First-principles data

Within MACE-MPA-0 (machine-learned potential), NbWMn4 in P-3m1, no. 164 is found to have a formation energy from the elements of -0.2 eV atom⁻¹.

AlAs in I4/mmm was studied in r²SCAN, where its V/N equals 18 Å³/atom. Measurements on AlAs (F-43m) find a volume of 22.67 Å³/atom (diffraction).

YC (yttrium monocarbide) in Cmcm, no. 63 was studied in HISS+SOC, where its near-Fermi-level density of states (DOS, window half-width ≈ 0.2 eV) equals 0.294 states/eV per atom and its average Fermi velocity equals 6.611 10⁵ m/s.

Within MACE-MPA-0 (machine-learned potential), CoAl2 in I4/mmm, no. 139 is found to have an incompressibility of 156 GPa.

Within optB88-vdW, stannite Cu2CdSnTe4 (remark: doubtful: it includes the strain energy of another functional's geometry) is found to have a formation energy from the elements of -0.2 eV atom⁻¹.

Within Hartree-Fock, ordered AgCNTe0.75S0.25 in Pm, no. 6 (biaxial ε_∥ = +3%, (001) plane) is found to have a median optical transition energy of 13.06 eV.

Within r²SCAN, AgAuSnO2 in C2/c, no. 15 (at the lattice parameters of AgAuPbO2) is found to have a Hill-averaged shear modulus G_H of 17.12 GPa, a VRH-averaged elastic modulus E of 45.49 GPa, a polycrystalline Poisson's ratio ν (Hill average) of 0.329, a longitudinal sound speed in the polycrystalline material of 2.818 km s⁻¹ and a v_t (polycrystal) of 1.424 km s⁻¹.

Sr2ZnH6 in I4/mmm, no. 139 was studied in HSE06, where its ρ_calc equals 3.846 g/cm3, its average nearest-neighbor distance ⟨d_NN⟩ equals 2.072 Å, its cell length a equals 3.924 Å, its c equals 13.83 Å and its avg. 1NN shell distance (H site) equals 2.465 Å.

2H-tungsten disulfide (+2.4% shear deformation between [11-20] and [1-100]) was studied in rev-vdW-DF2 (remark: doubtful), where its average electron effective mass equals 0.53 m_e.

ordered InTe0.25Se0.25S0.5 in P1, no. 1 was studied in r²SCAN+D3(BJ), where its V/N equals 30 Å³/atom.

Within MACE-MPA-0 (machine-learned potential), V2Cr3Fe in R-3m, no. 166 is found to have an incompressibility of 189 GPa.

Cs2ZnS2 in Ibam was studied in r²SCAN, where its average electron effective mass equals 0.29 m_e.

Within r²SCAN+SOC, FeIn in P6/mmm, no. 191 (uud spin arrangement) (remark: doubtful) is found to have a relative energy ΔE (FM start = 0) of 277.9 meV per Fe atom.

RuF2I2 in Cmmm, no. 65 was studied in r²SCAN+rVV10, where its formation energy from the elements equals -1.2 eV atom⁻¹.

Ge2HfSiO8 in Pmmm, no. 47 (at the lattice parameters of Ge2TiSiO8) was studied in r²SCAN (remark: doubtful: two programs disagree under PBEsol), where its theoretical E_gap equals 2.6 eV.

Within r²SCAN, B19 MoRh (+1.2% [100] uniaxial strain) is found to have a V/N of 15 Å³/atom.

Within PET-OMAD-S (machine-learned potential), SrBi2SnO6 in R3, no. 146 (biaxially strained by -2.4% in the (10-10) plane, cell otherwise fixed) is found to have an energy difference ΔE with respect to the unstrained lattice of 10.98 meV atom⁻¹ and a half-trace of the in-plane stress tensor (compression negative) of -5.089 GPa.

Within MACE-MPA-0 (machine-learned potential), Ti2Nb2Ge3 in R-3m, no. 166 (remark: doubtful: it relaxed to a cell whose proportions differ from the given one's by over 8%) is found to have a Hill-averaged shear modulus G_H of 29.48 GPa, a VRH-averaged elastic modulus E of 81.41 GPa, a C11 of 137.2 GPa, a C12 of 86.41 GPa, a C13 of 114.3 GPa and a C33 of 137.5 GPa.

Within LDA, Pb4H6Cl10Si4 in P-1, no. 2 is found to have an average electron effective mass of 1.22 m_e.

Within SCAN+rVV10, AgSmS2 in R-3m, no. 166 is found to have a magnetic moment per atom of 1.3 μB/atom.

A sheet of GaB3N2P2 was studied in HSEsol, where its theoretical E_gap equals 2.5 eV.

ordered CaZr0.5Ti0.5N2 in P4mm, no. 99 was studied in r²SCAN, where its incompressibility equals 131 GPa.

MnBiO4 in I41/amd, no. 141 (moments alternating up-down-up-down) was studied in r²SCAN, where its largest single-site spin moment (m_max) equals 1.723 μ_B and its energy relative to the ferromagnetically initialized state equals 3.544 meV per Mn atom.

Within BEEF-vdW, Pu2InGe in P4/mmm (remark: not the ground state) is found to have a V/N of 25 Å³/atom.